First-principles data

r²SCAN+rVV10 run on tetragonal YBi₃O₂S₄ (space group P4mm) finished: formation energy from the elements = -1.37 eV atom⁻¹
r²SCAN run on cubic perovskite RbHgF₃ (space group Pm-3m) finished: formation energy from the elements = -2.16 eV atom⁻¹
r²SCAN run on orthorhombic CaN₂ (space group Immm) finished: formation energy from the elements = -0.61 eV atom⁻¹
r²SCAN run on cubic TaRu₂Zn (space group Fm-3m) finished: formation energy from the elements = -0.40 eV atom⁻¹
r²SCAN+D4 run on trigonal AgNb₂Se₄ (space group P3m1) finished: formation energy from the elements = -0.83 eV atom⁻¹
r²SCAN run on hexagonal AgTiO(BO₃) (space group P6₃) finished: formation energy from the elements = -2.24 eV atom⁻¹
r²SCAN run on orthorhombic PbCN₂ (space group Pnma) finished: formation energy from the elements = 0.06 eV atom⁻¹
r²SCAN run on monoclinic I₂O₅ (space group C2) finished: formation energy from the elements = -0.18 eV atom⁻¹; vs expt.: I2O5 (P21/c): formation enthalpy = -0.2341 eV/atom